When Ge7Si3 [R3m, rhombohedral] (+1% biaxial strain parallel to (11-20)) is calculated with GGA-PBE, the cell volume per atom is 23.0 Å³/atom.

When In3GaP4 [Pmm2, orthorhombic] is calculated with r2SCAN meta-GGA, the computed bandgap is 1.25 eV. In experiments on In0.75Ga0.25P (P63mc), the band gap is 1.6 eV (nanostructure, 10 K, photoluminescence assigned to band-to-band emission).

When NaFeTi3O8 [Cm, monoclinic] is calculated with PBE+U, the maximum local spin moment is 4.260 μ_B.

We ran HSE06@PBE on La3Y3TaNbSe14 [P1, triclinic] and found that its computed min. direct gap is 1.649 eV.

We ran GGA-PBEsol on AuCuSn2 [P3m1, trigonal] and found that its E_form is -0.15 eV/atom.

We ran Tersoff (force field) on SiGe [Pmm2] (+1.6% biaxial strain in the (001) plane) (remark: without LO-TO splitting) and found that its highest-frequency Γ mode without LO–TO splitting is 490 cm-1. As measured, Si0.5Ge0.5 (diamond-type random alloy, Fd-3m) has a highest zone-centre phonon of 490 cm⁻¹ (film, 300 K, Raman scattering).

We ran GFN1-xTB (tight binding) on Ti5HfCN5 [Cm, monoclinic] (-0.5% uniaxial deformation along [100]) and found that its cell volume per atom is 9.4 Å³/atom.

When Sc5GaN6 [P2/m, monoclinic] is calculated with RPBE, the E_form is -1.39 eV/atom.